Calculations on tetragonal Pd-In compound PdIn2 [#140] with PET-MAD-S 1.6 (machine-learned potential) (remark: without LO-TO splitting) yield a highest-frequency Γ mode without LO–TO splitting of 190 cm^-1.
Calculations on Nb2AlSiGe [Imm2] with PBEsol (remark: without LO-TO splitting) yield a highest-frequency Γ mode without LO–TO splitting of 436 cm^-1.
When Lu2S3 (R-3c) is measured, the highest zone-centre phonon is 312 cm⁻¹ (doped, highest Raman peak). With r²SCAN, we obtain for Lu2S3 [R-3] (remark: without LO-TO splitting) a highest-frequency Γ mode without LO–TO splitting of 347 cm^-1.
With MACE-MPA-0 (machine-learned potential), we obtain for Sr2YSbO6 [C2/m] (remark: without LO-TO splitting) a highest-frequency Γ mode without LO–TO splitting of 714 cm^-1.